tetragonal La1 Pd12 (I4/mmm, tetragonal)
functional: r2SCAN
E_f: -0.2 eV atom⁻¹

tetragonal Al2 Mn5 Si1 (I4/mmm, tetragonal)
functional: r2SCAN
E_f: -0.3 eV atom⁻¹

orthorhombic Cu2 K1 Se4 Ta1 (Ama2, orthorhombic)
functional: r2SCAN+rVV10
magnetic moment: 0.0 μB per atom

tetragonal Cu4 Rb1 S3 (P4/mmm, tetragonal)
functional: r2SCAN
mass density: 5.04 g/cm³
energy above the lowest-energy combination of other phases: 10 meV atom⁻¹
E_coh: 3.67 eV atom⁻¹
electronic density of states at the Fermi level N(EF): 0.47 per eV per atom
lab value: density = 4.975 g/cm³ (tetragonal, X-ray density)

Zr2N2S (P63/mmc), (0001) surface
functional: r2SCAN
IP: 6.8 eV

BaAgSeF (P4/nmm)
functional: r2SCAN+rVV10
magnetic moment: 0.0 μB per atom

tetragonal Ge1 O4 Zn2 (P4₁22, tetragonal)
functional: r2SCAN
magnetic moment: 0.0 μB per atom

monoclinic ordered CuBSe₀.₅S₁.₅ (C2, monoclinic)
functional: HSE06
magnetic moment: 0.0 μB per atom

triclinic Fe4 Mg3 O24 V6 (P1̄, triclinic)
functional: HSE06
theoretical E_gap: 3.7 eV

rhombohedral Ga1 Te1 (R3̄m, rhombohedral)
functional: vdW-DF3-opt2
theoretical E_gap: 0.0 eV
lab value: Ga1 Te1 (C2/m): band gap = 1.69 eV

orthorhombic Fe1 Si11 Y20 (Amm2, orthorhombic)
functional: r2SCAN
cell volume per atom: 25 Å^3/atom

gamma-Ti₃O₅
functional: r2SCAN
E_f: -3.2 eV atom⁻¹
lab value: Ti3O5 (C2/m): formation enthalpy = -2459 kJ/mol (298 K, Kubaschewski thermochemical tables)

monoclinic Mg1 Sc4 (C2/m, monoclinic)
functional: r2SCAN+rVV10
mass density: 2.79 g/cm³
energy above the lowest-energy combination of other phases: 30 meV atom⁻¹
E_coh: 3.72 eV atom⁻¹
electronic density of states at the Fermi level N(EF): 0.71 per eV per atom

Pd4GeSb (Pnma)
functional: r2SCAN+rVV10
modulus of rigidity: 22 GPa
E: 63 GPa

cubic Ge1 Ti1 (Fm3̄m, cubic)
functional: r2SCAN
E_f: -0.5 eV atom⁻¹

ferroelectric LiNbO₃
functional: G0W0@r2SCAN (with r2SCAN's spin-orbit coupling added)
theoretical lowest direct energy gap at the G0W0 level including spin–orbit interaction: 5.45 eV
theoretical minimum direct gap minus fundamental gap from G0W0 with spin-orbit coupling: 0.11 eV

tetragonal ordered In₀.₅Al₀.₅Sb(112) (P4̄m2, tetragonal)
functional: the study of adsorption in HSE06+D4 (starting from r2SCAN+rVV10's structures)
O adsorption energy (HSE06+D4): -0.02 eV
S adsorption energy (HSE06+D4): -0.59 eV
HSE06+D4 adsorption energy difference (O minus S): 0.568 eV

BaTi2As2O (P4/mmm)
functional: r2SCAN
cell volume per atom: 20 Å^3/atom

MnWO4 (P2/c), (010) surface
functional: r2SCAN+U
H₂O adsorption energy (ΔE_ads) at a cationic metal or metalloid center: -0.82 eV
NH₃ adsorption energy (ΔE_ads) at a cationic metal or metalloid center: -0.98 eV
ΔΔE_ads(H₂O − NH₃) at a metal/metalloid ion site: 0.16 eV

rhombohedral Pt2 Y3(101̄1) (R3̄, rhombohedral), slab: large
functional: r2SCAN
r²SCAN adsorption energy of O: -3.57 eV
r²SCAN adsorption energy of CO: -2.80 eV
difference in adsorption energy (O minus CO) at the r2SCAN level: -0.771 eV

triclinic Ag1 Bi11 In20 Se48 (P1, triclinic)
functional: HSE06
theoretical minimum direct band gap: 1.84 eV

orthorhombic P2 S1 Sc3 (Immm, orthorhombic)
functional: PBEsol
bulk modulus B0: 106 GPa

tetragonal ordered CdTe₀.₅Se₀.₅ (P4̄m2, tetragonal), I interstitial defect
functional: r2SCAN+rVV10
change in cell volume induced by one extra iodine atom: 34.6 Å^3
change in total magnetic moment of the cell on adding one I atom: 1 Bohr magnetons

orthorhombic Ca1 Co3 Si2(121) (Imma, orthorhombic)
functional: r2SCAN
workfunction: 3.8 eV

Mg2HgZnS4 (I-42m)
functional: r2SCAN
mass density: 4.08 g/cm³
energy above the lowest-energy combination of other phases: 28 meV atom⁻¹
E_coh: 3.25 eV atom⁻¹

Sr3Al2O6 (I4/mmm)
functional: r2SCAN
cell volume per atom: 13 Å^3/atom

cubic Cu5 Fe1 O8 (F4̄3m, cubic)
functional: r2SCAN+U
bulk modulus B0: 190 GPa

tetragonal Ge1 O6 Sn2 (P4₂/mnm, tetragonal)
functional: HSE06
theoretical minimum direct band gap: 3.02 eV

ScAl2B6 (P6/mmm), (11-21) surface
functional: r2SCAN
workfunction: 4.1 eV

trigonal Cl2 Pb2 Te1 (P3̄m1, trigonal)
functional: r2SCAN+rVV10
E_f: -1.0 eV atom⁻¹

monoclinic In2 S8 Zn5 (C2, monoclinic)
functional: r2SCAN
mass density: 4.14 g/cm³
energy above the lowest-energy combination of other phases: 24 meV atom⁻¹
E_coh: 3.27 eV atom⁻¹

ZnSc2O4 (Fd-3m)
functional: r2SCAN+rVV10
cell volume per atom: 12 Å^3/atom